Calculated properties

At the PBEsol level, PrFe₂SiGe (space group Cmcm) shows a net moment of 0.3 μB/atom.
According to OFR2, Mn₃Ni₂ (space group Immm) (remark: doubtful) has a net moment of 0.2 μB/atom.
At the PBEsol level, MgFePt₂ (space group P4/mmm) ((001)-plane biaxial strain: -0.5%) shows a net moment of 0.9 μB/atom.
At the r²SCAN+rVV10 level, TiZrVSe₆ (space group R3) (cell parameters taken from TiZrSnSe₆) shows a net moment of 0.1 μB/atom.
At the revTPSS level, CaNi₃Zn₂ (space group P6/mmm) (cell parameters taken from CaNi₃Al₂) shows a net moment of 0.0 μB/atom.
According to rev-vdW-DF2, NbFe4Pd (space group F-43m) has a net moment of 1.1 μB/atom.
At the LDA level, full-Heusler FeCo₂Ge shows a net moment of 1.3 μB/atom. In the lab, FeCo2Ge (Fm-3m) shows a saturation moment per atom of 1.525 μB (polycrystal, magnetometry).
According to r2SCAN, NiO (nickel oxide) (space group Fm3̄m) (remark: not the ground state) has a net moment of 1.0 μB/atom.